First-principles data

1. 3C-SiC (F-43m), at 4 GPa: GGA-PBE V/N 10.3 A^3/atom; vs measured: SiC (F-43m) at ambient pressure: volume 10.35 Å³/atom (diffraction)
2. hexagonal BP (P6_3/mmc): GGA-PBE V/N 10.3 A^3/atom; vs measured: BP (F-43m): volume 11.77 Å³/atom (diffraction)
3. MgCNi3 (Pm-3m): revPBE V/N 11.4 A^3/atom
4. CsCl-type LiAg: PBE+D3(BJ) V/N 14.6 A^3/atom; vs measured: volume 15.90 Å³/atom (diffraction)